First-principles data

Compound, Space group, experimental value, Theory, Remark, E_form [eV atom⁻¹]
InGa3Te4, "I422, no. 97", -, optB86b-vdW, doubtful: it includes the strain energy of another functional's geometry, -0.26
BaSr2Ca15, "C2/m, no. 12", -, DFT (PBE), -, 0.02
InAlGa4As6, "P3m1, no. 156", -, DFT (PBEsol), -, -0.29
Si2CGe, "R3m, no. 160", -, SevenNet-l3i5 (machine-learned potential), doubtful: it relaxed to a cell whose proportions differ from the given one's by over 8%, 0.20
WMoC2, "Imm2, no. 44", -, PET-OMAD-S (machine-learned potential), -, -0.23
YSc2N3, "C2/c, no. 15", -, DFT-LDA, doubtful: it includes the strain energy of another functional's geometry, -2.18
MgZnGe2O6, "R3, no. 146", -, PBE+D3(BJ), doubtful: it includes the strain energy of another functional's geometry, -1.92
wurtzite SiGe, "P6_3mc, no. 186", -, DFT (PBE), doubtful: it includes the strain energy of another functional's geometry, 0.05
hexagonal lanthanum oxysulfide, -, "formation enthalpy -1724 kJ/mol, or -3.573 eV/atom (powder, average of compiled experimental values)", DFT-LDA, doubtful: it includes the strain energy of another functional's geometry, -3.36
InBP2, "R3m, no. 160", -, DFT (PBEsol), doubtful: it includes the strain energy of another functional's geometry, 0.14
Sc3Ga2Al3N8, "Pm, no. 6", -, WC, doubtful: it includes the strain energy of another functional's geometry, -1.27
Nb2Cd3SbP3, "R3m, no. 160", -, PET-OMAD-S (machine-learned potential), -, -0.02
Zr2Pt2Si3Ge, Pmm2, -, DFT-LDA, -, -0.72
WTa, "Ama2, no. 40", -, MS2, doubtful: it includes the strain energy of another functional's geometry, 0.10
Sb2S3, R-3m, "Sb2S3 (amorphous, orange): formation enthalpy -36 kcal/mol (298 K)", PBEsol+D3(BJ), doubtful: it includes the strain energy of another functional's geometry, -0.37
AuSn2Sb2, Aea2, -, DFT (PBEsol), -, -0.02